First-principles data

## trigonal ThSnI6 (P-31c, No. 163), Y dopant on a Th site, 1 in every 4 substituted
PBEsol results
computed widest DOS gap near the Fermi level E_F: 1.629 eV
computed occupied-unoccupied gap: 0.000 eV

## HfTaS3Se, 2D form
BEEF-vdW results
remark: doubtful
electron work function: 5.37 eV

## hexagonal ZnTe (P6_422, No. 181), Co dopant on a Zn site, 1 in every 12 substituted
mBEEF results
remark: doubtful: it includes the strain energy of another functional's geometry
substitution energy E_sub: 0.87 eV

## monoclinic FeCo4PdPt5Cu (Pm, No. 6)
HSE06 results
remark: doubtful: the cell isn't fully relaxed
computed E_gap: 0.00 eV

## orthorhombic perovskite NaFeF3
MACE-MPA-0 (machine-learned potential) results
atomic volume: 12.9 Å3/atom
observed: NaFeF3 (Cmcm): volume = 11.95 Å³/atom (300 K, diffraction)

## monoclinic Hf5Ga2C3 (C2/m, No. 12), Si dopant on a C site (site 2 of 2), 1 in every 9 substituted
HSE06 results
substitution energy E_sub: 3.19 eV

## Sc6Zn5Sn (Cmmm)
PBEsol results
ΔH_f: -0.44 eV/atom

## Nb4VTl (Amm2)
PET-OMat-S (machine-learned potential) results
atomic volume: 18.3 Å3/atom

## hexagonal TaWSe4 (P-6m2, No. 187), neutral Ta monovacancy, simulation box of 24 atoms
LDA results
near-Fermi-level density of states (DOS, window half-width ≈ 0.4 eV): 0.265 states/eV per atom

## MgV2O4 (R3m)
PBEsol results
near-Fermi-level density of states (DOS, window half-width ≈ 0.4 eV): 0.541 states/eV per atom
spin polarization around the Fermi energy: 81.04 %
maximum spin magnetic moment on a single atom: 1.577 μB
observed: MgV2O4 (tetragonally distorted spinel, I-4m2): ordered moment = 0.47 μB (for V, neutron diffraction)

## MnCo4Pd (P2/m), (110) surface, 4.4 Å film
PBEsol results
remark: doubtful
spin polarization around the Fermi energy: -69.38 %

## orthorhombic La2PdSi3 (Fmmm, No. 69), Ca dopant on a La site (next to 4 Pd and 8 Si), 1 in every 8 substituted
SCAN+rVV10 results
remark: doubtful: it includes the strain energy of another functional's geometry
substitution energy E_sub: 0.69 eV

## pyrite-type RuO2, Si dopant on a Ru site, 1 in every 8 substituted
PBEsol results
substitution energy E_sub: -2.83 eV

## rhombohedral Ti2Zr2MoC5 (R3m, No. 160)
SG4 results
near-Fermi-level density of states (DOS, window half-width ≈ 0.4 eV): 0.274 states/eV per atom

## hexagonal CoNi (P-6m2, No. 187)
LDA results
computed E_gap: 0.00 eV

## trigonal HfSnTe4 (P3m1, No. 156), Al dopant on a Sn site, 1 in every 4 substituted
r2SCAN+D3(BJ) results
substitution energy E_sub: -0.54 eV